Relaxed structures from a DFT study of In2O3 (Ia-3) with Mo on 1.56% of the In sites (4.8×10²⁰ cm⁻³); periodic array of neutral dopants, site beside 6 O, at the undoped r2SCAN lattice

They can include metastable forms, forms that only their symmetry keeps from distorting, and reference structures, such as a clean host or a free molecule. Many lattices were held, and may come from another functional.

A doped cell at another concentration (15 In, 1 Mo and 24 O atoms, net moment 2.9 μB), relaxed in r2SCAN on the undoped crystal's lattice:
40
Lattice="-5.0784 5.0784 5.0784 5.0784 -5.0784 5.0784 5.0784 5.0784 -5.0784" pbc="T T T"
In 2.887 5.069 -2.546
O 6.068 1.427 -1.345
O 4.11 3.648 -1.345
O 1.388 1.319 -0.953
O 3.659 6.422 -0.991
Mo 0.005 0.005 -0.006
In 7.623 2.199 0.007
In 2.531 2.874 -0.001
In 0.004 5.083 -0.005
O 3.659 1.348 0.961
O 1.439 6.421 0.968
O -0.943 1.388 1.309
O 0.97 3.66 1.339
O 1.319 -0.944 1.378
O 6.422 0.976 1.43
O 3.739 4.117 1.418
O -1.336 6.068 1.418
In 5.08 2.555 2.204
In 0.017 7.622 2.19
In 2.874 0.007 2.522
In 2.213 5.079 2.547
In 5.071 -2.535 2.878
In 0.006 2.531 2.865
O -1.336 4.11 3.638
O 6.422 -0.982 3.65
O 1.347 0.97 3.651
O 4.116 1.426 3.729
O 3.768 6.031 3.689
O 6.031 3.698 3.758
O 3.648 -1.335 4.102
O 1.426 3.739 4.108
In 0.004 0.004 5.073
In 2.555 2.212 5.071
In -2.536 2.887 5.06
In 0.003 5.083 5.073
O 3.699 3.767 6.02
O 1.427 -1.336 6.059
O 0.976 1.438 6.412
O -0.981 3.66 6.413
In 2.199 0.016 7.613

A doped cell (63 In, 1 Mo and 96 O atoms, net moment 2 μB), relaxed in r2SCAN on the undoped crystal's lattice:
160
Lattice="0 10.1568 10.1568 10.1568 0 10.1568 10.1568 10.1568 0" pbc="T T T"
In 5.074 5.079 0.003
O 8.733 8.827 0.972
O 6.051 6.502 1.348
O 3.732 4.107 1.429
In 7.282 5.079 2.535
In 7.954 10.157 2.539
In 5.081 7.621 2.882
In 10.155 12.696 2.885
O 4.108 1.427 3.739
O 3.744 6.051 3.656
O 6.417 9.186 3.658
O 11.493 11.124 3.653
O 6.052 3.661 3.761
O 9.175 8.706 3.753
O 1.431 3.737 4.11
O 6.523 6.416 4.121
O 8.733 11.487 4.107
In 5.075 0.002 5.075
In 7.626 2.88 5.069
In 0.002 5.08 5.082
In 5.081 5.087 5.073
In 2.54 7.279 5.078
In 7.603 7.955 5.089
In 10.155 10.145 5.077
In 12.696 12.351 5.078
O 3.693 3.734 6.046
O 6.493 1.373 6.053
O 11.575 8.809 6.056
O 6.507 11.491 6.052
O 8.633 6.304 6.177
O 4.121 6.497 6.421
O 6.044 8.732 6.421
O 11.121 11.572 6.417
O 9.187 13.813 6.419
O 9.151 3.707 6.457
O 11.47 6.049 6.503
O 1.351 6.05 6.504
O 8.812 9.13 6.504
O 13.889 11.126 6.503
O 6.488 4.159 6.562
In 5.07 2.529 7.28
In 10.169 7.613 7.299
In 2.889 5.078 7.618
Mo 7.935 5.078 7.618
In 7.276 10.149 7.619
In 12.35 10.154 7.62
In 17.432 10.165 7.616
In 7.956 15.235 7.618
In 10.169 2.544 7.936
In 5.07 7.628 7.955
In 15.233 7.618 7.957
In 10.155 12.694 7.957
O 8.812 1.027 8.731
O 11.47 4.108 8.732
O 6.488 5.997 8.673
O 3.732 9.188 8.732
O 13.89 9.186 8.733
O 8.816 11.114 8.727
O 11.508 14.263 8.731
O 9.151 6.45 8.778
O 0.964 8.741 8.818
O 11.119 8.721 8.83
O 6.046 11.568 8.817
O 16.201 11.582 8.814
O 14.278 13.817 8.814
O 9.187 16.657 8.816
O 8.633 3.853 9.059
O 3.693 6.423 9.189
O 13.804 6.417 9.185
O 6.493 8.784 9.183
O 16.664 8.822 9.183
O 11.579 11.495 9.186
O 8.734 13.888 9.187
In 17.759 12.358 10.146
In 10.155 0.012 10.158
In 12.693 2.879 10.161
In 10.168 5.095 10.158
In 7.626 7.277 10.166
In 2.539 7.962 10.157
In 12.703 7.962 10.162
In 5.075 10.154 10.16
In 10.16 10.161 10.163
In 15.234 10.152 10.158
In 7.614 12.351 10.155
In 12.697 13.035 10.157
In 10.158 15.234 10.153
In 15.238 15.226 10.162
In 7.618 17.435 10.155
O 11.582 6.424 11.127
O 8.737 8.814 11.125
O 3.651 11.496 11.129
O 13.813 11.498 11.124
O 6.498 13.891 11.137
O 16.679 13.897 11.114
O 11.588 16.576 11.125
O 11.11 3.659 11.488
O 6.052 6.496 11.474
O 4.108 8.729 11.497
O 14.269 8.733 11.499
O 9.184 11.579 11.498
O 19.332 11.608 11.482
O 11.13 13.811 11.497
O 8.821 6.047 11.572
O 11.501 9.19 11.583
O 6.417 11.124 11.58
O 16.574 11.128 11.577
O 13.901 14.262 11.579
O 8.819 16.206 11.578
O 11.493 19.347 11.582
In 10.164 7.624 12.36
In 5.077 12.696 12.359
In 15.238 12.692 12.353
In 10.155 17.774 12.35
In 12.354 5.08 12.699
In 2.879 10.157 12.696
In 7.957 10.157 12.696
In 13.042 10.157 12.696
In 12.354 15.234 12.692
In 17.439 15.235 12.7
In 10.164 12.689 13.032
In 15.234 17.774 13.033
O 6.417 9.19 13.811
O 11.501 11.124 13.808
O 8.821 14.267 13.82
O 18.976 14.264 13.814
O 13.888 16.207 13.806
O 11.13 6.503 13.895
O 9.184 8.734 13.894
O 14.269 11.581 13.893
O 16.207 13.812 13.887
O 11.11 16.654 13.904
O 13.813 8.816 14.268
O 8.737 11.499 14.267
O 11.582 13.89 14.265
O 16.655 16.58 14.255
O 13.807 18.974 14.263
In 7.614 7.963 15.237
In 10.16 10.152 15.229
In 15.234 10.161 15.234
In 12.703 12.352 15.23
In 17.775 13.035 15.237
In 10.168 15.219 15.234
In 15.231 15.234 15.232
In 12.693 17.434 15.231
O 11.579 8.818 16.206
O 13.804 13.897 16.207
O 18.891 16.582 16.204
O 11.119 11.593 16.562
O 14.252 16.661 16.574
O 16.202 18.902 16.575
O 8.816 9.199 16.665
O 13.89 11.128 16.659
O 16.571 14.264 16.657
In 10.155 7.619 17.435
In 15.233 12.695 17.435
In 12.35 10.159 17.772
In 13.032 15.235 17.774
O 16.571 16.206 18.892
O 14.252 13.81 18.975
O 11.575 11.505 19.336

A doped cell (63 In, 1 Mo and 96 O atoms, net moment 2.6 μB), relaxed in r2SCAN on the undoped crystal's lattice:
160
Lattice="0 10.1568 10.1568 10.1568 0 10.1568 10.1568 10.1568 0" pbc="T T T"
Mo 0 0 0
In 5.078 5.078 0
O 8.786 8.853 0.924
O 6.053 6.51 1.338
O 3.733 4.108 1.424
In 7.274 5.083 2.537
In 7.962 10.148 2.541
In 5.074 7.614 2.883
In 10.163 12.687 2.875
O 4.108 1.424 3.733
O 6.047 3.655 3.735
O 3.735 6.047 3.655
O 9.186 8.73 3.725
O 6.419 9.183 3.652
O 11.498 11.118 3.652
O 1.424 3.733 4.108
O 6.5 6.419 4.109
O 8.736 11.498 4.089
In 5.078 0 5.078
In 7.614 2.883 5.074
In 0 5.078 5.078
In 5.077 5.077 5.077
In 10.157 5.078 5.078
In 2.537 7.274 5.083
In 7.614 7.957 5.078
In 5.078 10.157 5.078
In 10.157 10.154 5.078
In 12.698 12.352 5.078
O 3.655 3.735 6.047
O 8.733 6.419 6.046
O 11.579 8.813 6.048
O 6.506 11.498 6.043
O 6.51 1.338 6.053
O 9.183 3.652 6.419
O 4.109 6.5 6.419
O 6.046 8.733 6.419
O 11.126 11.579 6.417
O 9.188 13.811 6.417
O 6.419 4.109 6.5
O 11.498 6.043 6.506
O 1.338 6.053 6.51
O 8.814 9.187 6.495
O 13.896 11.125 6.503
In 5.083 2.537 7.274
In 10.157 7.616 7.275
In 2.883 5.074 7.614
In 7.957 5.078 7.614
In 7.275 10.157 7.616
In 12.354 10.155 7.618
In 17.438 10.15 7.627
In 7.962 15.235 7.616
In 10.148 2.541 7.962
In 5.078 7.614 7.957
In 15.235 7.616 7.962
In 10.159 12.696 7.96
O 11.498 4.089 8.736
O 6.419 6.046 8.733
O 3.725 9.186 8.73
O 13.897 9.187 8.735
O 8.816 11.126 8.731
O 11.501 14.266 8.734
O 8.853 0.924 8.786
O 9.187 6.495 8.814
O 11.126 8.731 8.816
O 6.048 11.579 8.813
O 16.225 11.578 8.815
O 14.271 13.807 8.816
O 9.196 16.662 8.816
O 0.924 8.786 8.853
O 8.73 3.725 9.186
O 3.652 6.419 9.183
O 13.811 6.417 9.188
O 6.495 8.814 9.187
O 16.662 8.816 9.196
O 11.582 11.498 9.187
O 8.735 13.897 9.187
In 2.541 7.962 10.148
In 12.687 2.875 10.163
In 5.078 5.078 10.157
In 10.154 5.078 10.157
In 7.616 7.275 10.157
In 12.696 7.96 10.159
In 5.078 10.157 10.154
In 10.157 10.157 10.157
In 15.236 10.156 10.16
In 7.618 12.354 10.155
In 17.772 12.352 10.165
In 12.698 13.039 10.156
In 10.16 15.236 10.156
In 7.627 17.438 10.15
O 11.579 6.417 11.126
O 8.731 8.816 11.126
O 3.652 11.498 11.118
O 13.818 11.5 11.127
O 6.503 13.896 11.125
O 16.661 13.895 11.13
O 11.584 16.589 11.128
O 11.118 3.652 11.498
O 6.043 6.506 11.498
O 4.089 8.736 11.498
O 14.266 8.734 11.501
O 19.389 11.528 11.46
O 9.187 11.582 11.498
O 11.127 13.818 11.5
O 11.46 19.389 11.528
O 8.813 6.048 11.579
O 11.498 9.187 11.582
O 6.417 11.126 11.579
O 16.589 11.128 11.584
O 13.894 14.267 11.58
O 8.815 16.225 11.578
In 10.155 7.618 12.354
In 5.078 12.698 12.352
In 15.235 12.699 12.357
In 10.165 17.772 12.352
In 12.352 5.078 12.698
In 2.875 10.163 12.687
In 7.96 10.159 12.696
In 13.039 10.156 12.698
In 12.357 15.235 12.699
In 17.43 15.239 12.699
In 10.156 12.698 13.039
In 15.23 17.776 13.039
O 6.417 9.188 13.811
O 11.5 11.127 13.818
O 8.816 14.271 13.807
O 18.975 14.261 13.804
O 13.895 16.205 13.814
O 11.125 6.503 13.896
O 9.187 8.735 13.897
O 14.267 11.58 13.894
O 16.205 13.814 13.895
O 11.13 16.661 13.895
O 13.807 8.816 14.271
O 8.734 11.501 14.266
O 11.58 13.894 14.267
O 16.658 16.579 14.266
O 13.804 18.975 14.261
In 7.616 7.962 15.235
In 10.156 10.16 15.236
In 12.699 12.357 15.235
In 17.776 13.039 15.23
In 15.237 15.237 15.237
In 12.699 17.43 15.239
O 11.578 8.815 16.225
O 13.814 13.895 16.205
O 18.89 16.58 16.206
O 11.128 11.584 16.589
O 14.266 16.658 16.579
O 16.206 18.89 16.58
O 8.816 9.196 16.662
O 13.895 11.13 16.661
O 16.579 14.266 16.658
In 10.15 7.627 17.438
In 15.239 12.699 17.43
In 12.352 10.165 17.772
In 13.039 15.23 17.776
O 16.58 16.206 18.89
O 14.261 13.804 18.975
O 11.528 11.46 19.389
